Calculated properties

In2AsAlN4 in Pm was studied in GGA-PBE, where its mass per unit volume equals 5.496 g/cm³, its mean NN distance equals 1.962 Å, its a equals 5.462 Å, its cell length b equals 3.328 Å, its lattice parameter c equals 6.460 Å and its angle between the a and c axes of the conventional cell equals 94.15 degrees.
Within PET-OMAD-S (machine-learned potential), Mg<sub>2</sub>GeSiN<sub>4</sub> in Pc, monoclinic (ε_[100] = +2.4%, uniaxial) is found to have an E<sub>strained</sub> − E<sub>unstrained</sub> of 4.961 meV atom⁻¹ and a σ (uniaxial, tension positive) of 5.994 GPa.
Ga<sub>3</sub>AlN<sub>4</sub> in P-43m, cubic (ε_[111] = +0.5%, uniaxial) was studied in GGA-PBE, where its a equals 4.517 Å, its mass per unit volume equals 5.266 g/cm³, its mean NN distance equals 1.932 Å, its shortest center-to-vertex distance in the N coordination polyhedron equals 1.909 Å, its maximum distance from N to its first-shell neighbors equals 1.975 Å and its mean strain normal to the load axis equals -0.082 %.
Pd<sub>2</sub>AgCu in Fm-3m, cubic was studied in r²SCAN, where its average band velocity magnitude at E<sub>F</sub> equals 3.728 10⁵ m/s.
zinc-blende SiGe in F-43m was studied in GW (G0W0@PBEsol), where its computed minimum direct energy gap equals 2.835 eV.
NiAl5 in C2/m (+3% biaxial strain in the (001) plane) was studied in rSCAN, where its DOS near E<sub>F</sub> (about ±0.2 eV) equals 0.380 states/eV per atom.
Within GGA-PBEsol, CdZn<sub>4</sub>S<sub>3</sub>Se<sub>2</sub> in R3m, rhombohedral (remark: without LO-TO splitting) is found to have a highest optical phonon frequency at Γ of 335 cm-1.
Ga<sub>2</sub>Al<sub>2</sub>AsSb<sub>3</sub> in R3m, rhombohedral (ε_[0001] = -0.75%, uniaxial) was studied in GGA-PBEsol, where its computed band gap E<sub>g</sub> equals 0.30 eV.
Mn6FeNi7 in P4/mmm (-4.5% biaxial strain in the (001) plane, other dimensions held) was studied in GGA-PBE, where its mean NN distance equals 2.442 Å, its shortest center-to-vertex distance in the Fe coordination polyhedron equals 2.420 Å and its maximum distance from Fe to its first-shell neighbors equals 2.420 Å.
Y<sub>2</sub>ScAlO<sub>6</sub> in R-3, rhombohedral was studied in rSCAN, where its volume equals 11.3 Å3/atom.
Within PET-OMAD-S (machine-learned potential), ScNbCS in R3m (remark: without LO-TO splitting) is found to have a highest optical phonon frequency at Γ of 556 cm-1.
Mg4Zn3O7 in R-3m (+3% uniaxial strain along [1-100], other dimensions held) was studied in rigid-ion Morse (force field), where its E<sub>strained</sub> − E<sub>unstrained</sub> equals 7.896 meV atom⁻¹ and its σ (uniaxial, tension positive) equals 8.759 GPa.
Within GGA-PBEsol, NaLiBa<sub>6</sub>N<sub>2</sub> in P-6m2, hexagonal (biaxially strained by +1% in the (0001) plane) is found to have a DOS near E<sub>F</sub> (about ±0.2 eV) of 0.765 states/eV per atom, an E<sub>strained</sub> − E<sub>unstrained</sub> of 0.639 meV atom⁻¹ and an average of the two in-plane principal stresses (tension taken as positive) of 0.298 GPa.
Within MACE-MPA-0 (machine-learned potential), Cu<sub>2</sub>TeSe in P-6m2, hexagonal (remark: doubtful: it relaxed to a cell whose proportions differ from the given one's by over 8%) is found to have a lowest optical-branch frequency at the BZ center (negative for an imaginary mode) of 72.31 cm-1.
YTaO<sub>4</sub> in P-4m2, tetragonal (at 6 GPa) was studied in r²SCAN, where its volume equals 11.1 Å3/atom. In the lab, YTaO4 (P2/c) at ambient pressure shows a volume of 12.25 Å³/atom (diffraction).
Within SCAN, CdHgSTe in R3m (remark: doubtful: it includes the strain energy of another functional's geometry) is found to have a heat of formation of -0.30 eV per atom.
rocksalt TiC (at 3 GPa) was studied in MEAM (force field), where its volume equals 10.7 Å3/atom. In the lab, TiC (Fm-3m) at ambient pressure shows a volume of 10.13 Å³/atom (diffraction).
monoclinic Nb<sub>6</sub>C<sub>5</sub> in C2/m, monoclinic (ε_[100] = -2.4%, uniaxial) was studied in PET-OMat-S (machine-learned potential), where its volume equals 12.3 Å3/atom. Experimentally, unstrained Nb6C5 (C2/m) has a volume of 12.00 Å³/atom (diffraction).
A nanosheet of WMo<sub>2</sub>S<sub>6</sub> (in-plane ε<sub>xx</sub> = ε<sub>yy</sub> = +1.6%) was studied in HSE06@PBE, where its computed band gap E<sub>g</sub> equals 2.14 eV.
FeGeO3 in C2/c (+1.5% biaxial strain in the (001) plane) was studied in GGA-PBE, where its maximum distance from Fe to its first-shell neighbors equals 2.264 Å and its ε<sub>zz</sub> (z normal to the (001) plane) equals -0.651 %.
Ti<sub>6</sub>GaBSb in P-6, hexagonal (at 8 GPa) was studied in GGA-PBE, where its volume equals 15.2 Å3/atom.
VNb2TaO8 in Cmm2 (-1.5% biaxial strain in the (001) plane, other dimensions held) was studied in GGA-PBEsol, where its DOS near E<sub>F</sub> (about ±0.4 eV) equals 0.473 states/eV per atom, its degree of spin polarisation around E<sub>F</sub> equals 27.43 %, its max. atomic spin moment m<sub>s</sub> equals 1.886 Bohr magnetons, its E<sub>strained</sub> − E<sub>unstrained</sub> equals 9.187 meV atom⁻¹ and its average of the two in-plane principal stresses (tension taken as positive) equals -8.416 GPa.
A nanosheet of WS<sub>2</sub> (+0.5% uniaxial strain along the shortest lattice vector) was studied in GGA-PBE, where its E<sub>vac</sub> − E<sub>VBM</sub> equals 5.69 eV.
CoNiGeSi in Pmn2<sub>1</sub>, orthorhombic (ε_[010] = -1.2%, uniaxial) was studied in SevenNet-0 (machine-learned potential), where its E<sub>strained</sub> − E<sub>unstrained</sub> equals 0.378 meV atom⁻¹ and its σ (uniaxial, tension positive) equals -0.784 GPa.